Calculated properties

We ran PBEsol on Hf2ZrC3 (P-3m1, trigonal) and found that its calculated band gap is 0.00 eV.
When hexagonal TaB2 is calculated with PBEsol, the elastic constant C33 is 480.9 GPa, the elastic constant C44 is 225.6 GPa, the Poisson's ratio (Hill average) is 0.229, the longitudinal speed of sound in a polycrystal is 6.972 km/s, the transverse speed of sound in a polycrystal is 4.134 km/s and the elastic Debye temperature is 654.1 K. In experiments on it, the Debye temperature is 545 K.
When zinc-blende InP (F-43m) (-0.75% biaxial strain in the (111) plane) is calculated with GW (G0W0@PBEsol), the calculated band gap is 1.20 eV. When unstrained InP (cubic (-43m), F-43m) is measured, the band gap is 1.35 eV.
We ran PET-OMAD-S (machine-learned potential) on TaW3 (Cmmm) (remark: without LO-TO splitting) and found that its highest zone-center phonon frequency is 204 cm-1.
We ran PBEsol on NbAlC (P4/nmm, tetragonal) and found that its lowest optical phonon at the zone centre (negative if imaginary) is 123.9 cm⁻¹.
We ran PBE on AlB2-type HfB2 (at 7.5 GPa) and found that its resistivity times mean free path, ρλ (along c) is 22.57 10⁻¹⁶ Ω m².
When hexagonal LiO is calculated with BLYP+D3(BJ), the volume is 7.8 Å³/atom. Experiment gives it a volume of 8.37 Å³/atom (diffraction).
When D022 TaAl3 (I4/mmm) (-3.6% biaxial strain in the (110) plane, other dimensions held) is calculated with PET-OMAD-S (machine-learned potential), the energy relative to the unstrained cell is 45.45 meV/atom and the mean in-plane stress, positive in tension is -14.04 GPa.
We ran r2SCAN+D4 on MgBe (Pmma, orthorhombic) and found that its density of states within about 0.4 eV of the Fermi level is 0.220 states/eV per atom.
When ordered Si0.5Ge0.25Sn0.25 (Pmm2, orthorhombic) (+0.75% biaxial strain in the (001) plane) is calculated with LDA, the energy relative to the unstrained cell is 0.979 meV/atom and the mean in-plane stress, positive in tension is 0.915 GPa.
When NaLi2Bi (Fm-3m, cubic) is calculated with PET-OMat-S (machine-learned potential), the volume is 21.6 Å³/atom.
We ran r2SCAN on gamma-TiCu (P4/nmm) and found that its formation energy is -0.15 eV/atom. Experimentally, it has a formation enthalpy of -22.25 kJ/mol (calorimetry).